First-principles data

F19 H20 Mg5 O21 Sc1 Zn14 (space group No. 1), (111̄) surface by r2SCAN => surface energy σ 0.55 J/m^2
Ge2 O1 Se6 Sr2 Zn1 (space group No. 113), (201) surface by r²SCAN+rVV10 => surface energy σ 0.58 J/m^2
Al2 Au1 Ti1 (space group No. 123), (111) surface by r2SCAN => surface energy σ 1.63 J/m^2
Ga1 N2 Ti1 V2 (space group No. 194), compare: mixture by RPBE against the same mixture relaxed again => ΔE_RPBE vs. competing-phase mixture -27 meV per atom
Cr2 Fe1 Li1 Mg1 O8 V1 (space group No. 12) by r2SCAN => volume per atom 10.3 Å^3/atom
Au1 O32 Sr16 Zr7 (space group No. 2) by r²SCAN0 => ρ 5.39 g/cc, energy above the convex hull of competing phases 46 meV per atom
Cu1 Pt7 Sn8 Te8 (space group No. 1) by r²SCAN+rVV10 => ρ 10.02 g/cc, energy above the convex hull of competing phases 30 meV per atom, E_coh 4.45 eV atom⁻¹
B3 Ba4 N6 Na1 (space group No. 229) by r2SCAN => net magnetic moment μ 0.00 μB per atom
Ag2 As1 Cu1 S4 (space group No. 31) by HSE06 => theoretical band gap 1.22 eV
Al2 As4 Sn1 Zn1 (space group No. 82) by G0W0 with spin-orbit coupling => theoretical band gap 1.62 eV
half-Heusler hafnium nickel tin by r2SCAN => volume per atom 18.7 Å^3/atom; vs expt.: volume 18.77 Å³/atom (diffraction)
Mo16Co15Ga16 (space group I-43m) by r2SCAN => volume per atom 14.6 Å^3/atom
B6 O13 Zn4 (space group No. 217) by r2SCAN => volume per atom 9.0 Å^3/atom; vs expt.: volume 9.07 Å³/atom (5 K, diffraction)
Ba1 Ca1 Fe2 O5 (space group No. 123), (101) surface, alternate slab termination by r²SCAN+U (remark: may be polar) => surface energy σ 1.34 J/m^2
cadmium chloride (CdCl₂) (space group No. 136) by evGW0 => theoretical band gap 5.15 eV; vs expt.: CdCl2 (R-3m): band gap 6.4 eV (single crystal, near-normal-incidence reflectance)
Ag3 Cu4 O8 (space group No. 2) by r2SCAN => shear modulus 18 GPa, elastic modulus 49 GPa